Computed values

revPBE gives IrPdGeSi [Pm] (-2.4% biaxial strain in the (100) plane) a DOS near E_F (about ±0.2 eV) of 0.231 states/eV per atom.

PBE predicts that TaVMoSi6 [P2] has a DOS near E_F (about ±0.2 eV) of 0.401 states/eV per atom.

PBEsol gives CoFeK2Se4 [C2] a DOS near E_F (about ±0.2 eV) of 0.490 states/eV per atom, a spin polarisation near the Fermi level of 84.61 % and a maximum atom-resolved spin moment of 2.683 Bohr magnetons.

GFN1-xTB (tight binding) predicts that S3SeTiW [P3m1] has a DOS near E_F (about ±0.2 eV) of 0.441 states/eV per atom.

r²SCAN predicts that ordered Hf0.5Zr0.5 [P-6m2] (+1% biaxial strain in the (0001) plane) has a DOS near E_F (about ±0.2 eV) of 0.751 states/eV per atom and a ⟨v_F⟩ of 3.744 10⁵ m/s.

PBEsol predicts that δ-H2Ti has a DOS near E_F (about ±0.2 eV) of 0.563 states/eV per atom and a ⟨v_F⟩ of 1.947 10⁵ m/s.

PBEsol gives rock-salt HfN a DOS near E_F (about ±0.2 eV) of 0.309 states/eV per atom.

PBEsol predicts that GeIr3RuSi3 [R3] has a DOS near E_F (about ±0.2 eV) of 0.548 states/eV per atom.

PBE predicts that V4Zn5 [I4/mmm] has a DOS near E_F (about ±0.2 eV) of 0.695 states/eV per atom.

TPSS gives Al2AsSb [P4/mmm] (at 4 GPa) a DOS near E_F (about ±0.2 eV) of 0.492 states/eV per atom.

PBEsol gives PbSr [Cmcm] (-1% uniaxial strain along [100]) a DOS near E_F (about ±0.2 eV) of 0.455 states/eV per atom, a ⟨v_F⟩ of 4.521 10⁵ m/s, a strain-induced change in total energy of 0.621 meV per atom and an applied uniaxial stress (σ > 0 for tension) of -0.491 GPa.

PBEsol predicts that MnSe [P63/mmc] (at 4 GPa) (remark: not the ground state) has a DOS near E_F (about ±0.2 eV) of 0.818 states/eV per atom, a ⟨v_F⟩ of 3.783 10⁵ m/s, a spin polarisation near the Fermi level of -14.73 % and a maximum atom-resolved spin moment of 3.222 Bohr magnetons.

vdW-DF predicts that B3InN4 [P-6m2] has a DOS near E_F (about ±0.2 eV) of 0.079 states/eV per atom.

PBE gives CN2Nb2Ti [Imm2] (+2.25% uniaxial strain along [001]) a DOS near E_F (about ±0.2 eV) of 0.346 states/eV per atom.

r²SCAN predicts that TaGe2 [I4/mmm] has a DOS near E_F (about ±0.2 eV) of 0.259 states/eV per atom and a ⟨v_F⟩ of 8.459 10⁵ m/s.

PBEsol gives BaNiSTe [Pmm2] (at 1 GPa) (remark: doubtful: the average over energy may be far from the value at the Fermi level itself, and can even change the other way) a DOS near E_F (about ±0.2 eV) of 0.584 states/eV per atom.

rev-vdW-DF2 gives SnZn3S4 [P4/mmm] a DOS near E_F (about ±0.2 eV) of 0.152 states/eV per atom.

r²SCAN gives B20 MnSi a DOS near E_F (about ±0.2 eV) of 0.394 states/eV per atom, a spin polarisation near the Fermi level of -4.40 % and a maximum atom-resolved spin moment of 2.152 Bohr magnetons. As measured, it has an ordered moment of 0.4 μB (cubic B20, for Mn, 0 K).

PBEsol gives CoNiPt2Si2 [R3m] a DOS near E_F (about ±0.2 eV) of 0.329 states/eV per atom.

rVV10+SOC gives HfNi2Si2 [I4/mmm] (-1% biaxial strain in the (001) plane) a DOS near E_F (about ±0.2 eV) of 0.560 states/eV per atom.

MS2 predicts that Se3TaTeZr [P3m1] has a DOS near E_F (about ±0.2 eV) of 0.597 states/eV per atom.

optB88-vdW predicts that MoReS2Se2 [P-6m2] (-0.75% uniaxial strain along [11-20]) has a DOS near E_F (about ±0.2 eV) of 0.459 states/eV per atom, a strain-induced change in total energy of 0.343 meV per atom and an applied uniaxial stress (σ > 0 for tension) of -1.118 GPa.

r²SCAN gives AsBiGa2 [P-4m2] (at 1.5 GPa) a DOS near E_F (about ±0.2 eV) of 0.368 states/eV per atom and a ⟨v_F⟩ of 10.59 10⁵ m/s.

PBE gives PtSiV [F-43m] a DOS near E_F (about ±0.2 eV) of 0.810 states/eV per atom, a ⟨v_F⟩ of 1.487 10⁵ m/s, a spin polarisation near the Fermi level of 99.07 % and a maximum atom-resolved spin moment of 1.006 Bohr magnetons.

PW91 predicts that BiFe6Ga [P-6m2] (spins ferromagnetic) has a DOS near E_F (about ±0.2 eV) of 0.707 states/eV per atom, a spin polarisation near the Fermi level of -9.90 % and a maximum atom-resolved spin moment of 2.205 Bohr magnetons.

SCAN predicts that BiHg6P [P-6m2] has a DOS near E_F (about ±0.2 eV) of 0.474 states/eV per atom.

r²SCAN predicts that As [Im-3m] has a DOS near E_F (about ±0.2 eV) of 0.511 states/eV per atom, a ⟨v_F⟩ of 15.15 10⁵ m/s, a polycrystalline shear modulus in the Voigt-Reuss-Hill approximation of 31.47 GPa, an E_VRH of 84.42 GPa, a C11 of 139.8 GPa and a C12 of 62.98 GPa. Measurements on As (R-3m) find a Young's modulus of 75.8 GPa.

PBE gives MoReTe4 [P-6m2] a DOS near E_F (about ±0.2 eV) of 0.548 states/eV per atom, a spin polarisation near the Fermi level of 28.32 % and a maximum atom-resolved spin moment of 0.501 Bohr magnetons.

r²SCAN gives VSi2 [Fddd] a DOS near E_F (about ±0.2 eV) of 0.439 states/eV per atom.

PBE gives fluorite-type Al2Cu (at 5 GPa) a DOS near E_F (about ±0.2 eV) of 0.279 states/eV per atom and a ⟨v_F⟩ of 11.51 10⁵ m/s.

revTPSS gives In2TeS [R-3m] (at 1 GPa) a DOS near E_F (about ±0.2 eV) of 0.462 states/eV per atom and a ⟨v_F⟩ of 7.501 10⁵ m/s.

SCAN gives PdSi [Pm-3m] a DOS near E_F (about ±0.2 eV) of 0.297 states/eV per atom.